Computed values

Task: estimate the r2SCAN meta-GGA result for Ba₃Fe₂S₆ in I4/mmm (remark: not the ground state).
Answer: mean density of states in a window of roughly ±0.4 eV centred on EF 0.407 states/eV per atom, spin polarization P close to the Fermi level -70.43 % and max. atomic spin moment ms 3.627 μB

Task: estimate the SevenNet-l3i5 (machine-learned potential) result for BaCdPt₂Al in I-4m2.
Answer: mean atomic volume 23.0 A^3/atom

Task: estimate the DFT-LDA result for Sc₃C in R-3c.
Answer: mean atomic volume 17.9 A^3/atom

Q: What does BEEF-vdW give for SrCaSb in I4/mmm (at p = 6 GPa)?
A: The lowest optical phonon frequency at Γ (imaginary shown as negative) is 66.15 1/cm.

Q: What does DFT (PBEsol) give for BiGaO3 in Pcca (+1.5% biaxial strain in the (010) plane)?
A: The lowest optical phonon frequency at Γ (imaginary shown as negative) is 16.90 1/cm, the ⟨ε∞⟩ is 5.280 and the directionally averaged long-wavelength refractive index is 2.298.

Q: What does HISS give for magnesium telluride (MgTe) in R3m?
A: The calculated minimum direct band gap is 3.680 eV.
When MgTe (F-43m) is measured, the band gap is 3.5 eV (quoted in the Experimental column of Table 1).

Q: What does r2SCAN meta-GGA give for Na2Li4AsSb in Pmm2?
A: The harmonic average of the effective mass of holes over crystal directions is 0.396 m_e.

Task: estimate the vdW-DF3-opt2 result for Ti4C2PSe in P-6m2.
Answer: mean density of states in a window of roughly ±0.2 eV centred on EF 0.414 states/eV per atom

Q: What does r2SCAN meta-GGA give for Tl₂TeS₄ in I4/m?
A: The effective mass of electrons is 0.37 m_e.

Q: What does Stillinger-Weber (force field) give for Cd4SSeTe2 in P-42m (+4.5% shear strain between [001] and [100]) (remark: without LO-TO splitting)?
A: The ω_max(Γ) is 339 1/cm.

Task: estimate the r2SCAN meta-GGA result for HfZr₄Cu in P4/mmm.
Answer: ρ_calc 7.949 g cm⁻³, average nearest-neighbor distance ⟨dNN⟩ 3.012 Å, unit cell dimension a 3.199 Å, c-axis length 12.39 Å and mean distance between the copper site and the 12 closest atoms 2.962 Å

Q: What does DFT (PBEsol) give for germanium carbide (GeC) in R-3m (-1.5% biaxial strain in (0001), no Poisson relaxation)?
A: The calculated VBM–CBM gap is 0.22 eV.

Q: What does r2SCAN meta-GGA give for Nb11Os in Immm (at 6 GPa)?
A: The mean density of states in a window of roughly ±0.4 eV centred on EF is 1.035 states/eV per atom.

Task: estimate the DFT (PBEsol) result for Li₅PO in P4/mmm.
Answer: formation enthalpy -1.05 eV/atom

Q: What does r2SCAN meta-GGA give for Ti₆NbMoC₄ in R3m?
A: The formation enthalpy is -0.67 eV/atom.

Q: What does r²SCAN+SOC give for PtCdAg₂ in P4mm?
A: The formation enthalpy is -0.11 eV/atom.

Task: estimate the r²SCAN+SOC result for Ta2HfMoP4 in P3m1.
Answer: mean atomic volume 15.9 A^3/atom

Q: What does r²SCAN+D3(BJ) give for MgAg₅ in P-62m?
A: The formation enthalpy is -0.08 eV/atom.

Task: estimate the HSE06 hybrid DFT result for Ag₂SnSTe₂ in P3m1.
Answer: mean atomic volume 24.4 A^3/atom

Task: estimate the HSE06 hybrid DFT result for Lu₂TaNbO₈ in P2 (remark: doubtful: it includes the strain energy of another functional's geometry).
Answer: mixing enthalpy with respect to P2/c LuTaO₄ and P2/c LuNbO₄ 0.622 meV per atom

Task: estimate the HSE06 hybrid DFT result for SrAlGaPo₄ in I222.
Answer: formation enthalpy -0.71 eV/atom

Task: estimate the HISS result for HfZrSn₂Se₄Te₄ in C2/m.
Answer: mean density of states in a window of roughly ±0.4 eV centred on EF 0.107 states/eV per atom

Task: estimate the DFT (PBEsol) result for Sn₃Si₄Ge₂C₃ in Cm.
Answer: bulk modulus B0 99 GPa

Q: What does evGW0@r²SCAN give for KIrS₂ in P-3m1?
A: The calculated VBM–CBM gap is 2.27 eV.